Simulation summary

sodium bismuth tungstate (space group C2/m) by DFT-HSE06 => theoretical minimum direct band gap 4.275 eV; vs observed: NaBiW2O8 (alloy, I41/a): band gap = 3.6 eV (10 K, optical transmission)
K2PbSnGeTe4 (space group Cm) by DFT-r2SCAN => theoretical minimum direct band gap 1.220 eV
antimony trisulfide (space group R-3c), at 1 GPa by TM => theoretical minimum direct band gap 1.125 eV; vs observed: Sb2S3 (Pnma) at ambient pressure: smallest direct gap = 1.72 eV (single crystal, direct, optical absorption)
KSbBr4 (space group C2/m) by DD-r²SCANH => theoretical minimum direct band gap 3.232 eV
orthorhombic tridymite (silica) (space group C222_1), +2% uniaxial strain along [100] by DFT-HSE06 => theoretical minimum direct band gap 7.350 eV; vs observed: unstrained SiO2 (P42/mnm): optical gap = 8.75 eV (single crystal, 290 K, optical absorption threshold)
C22H15I2O6P (space group P1) by HSE06+D3(BJ) => theoretical minimum direct band gap 3.692 eV
GaAlAs2 (space group C2/m), on the lattice of GaAlP2 by DFT-HSE06 => theoretical minimum direct band gap 1.019 eV
MgCd2Te3 (space group Cc), -0.5% uniaxial strain along [010] by DFT (LDA) => theoretical minimum direct band gap 1.092 eV